DFT results

PET-OMAD-S (machine-learned potential) run on GeS₂ (space group Fdd2) (remark: without LO-TO splitting) finished: highest optical phonon frequency at Γ = 423 cm^-1
DFT-r2SCAN run on SiO₂ (space group Ibam), ε = -3.6% along [100], all other strain components zero (remark: without LO-TO splitting) finished: highest optical phonon frequency at Γ = 1235 cm^-1; vs measured: unstrained SiO2 (P42/mnm): highest zone-centre phonon = 966.2 cm⁻¹ (Raman)
DFT-PBEsol run on BeHgSn2As4 (space group I-4) (remark: without LO-TO splitting) finished: highest optical phonon frequency at Γ = 486 cm^-1
DFT-r2SCAN run on In₃Sb₂ (space group P-3m1) (remark: without LO-TO splitting) finished: highest optical phonon frequency at Γ = 131 cm^-1
DFT-HSE06 run on Fr2CuAgO4 (space group Amm2), +3% uniaxial strain along [100], other dimensions held (remark: without LO-TO splitting) finished: highest optical phonon frequency at Γ = 632 cm^-1
WC run on YAu₂In (space group Fm-3m), with the lattice vectors of ZrAu₂In (remark: without LO-TO splitting) finished: highest optical phonon frequency at Γ = 182 cm^-1
PET-OMat-S+D3(BJ) (machine-learned potential) run on AgHS (space group Aem2), -1.5% biaxial strain in the (100) plane (remark: without LO-TO splitting) finished: highest optical phonon frequency at Γ = 2358 cm^-1
DFT-r2SCAN run on NiSn (space group P6₃/mmc) (remark: without LO-TO splitting) finished: highest optical phonon frequency at Γ = 258 cm^-1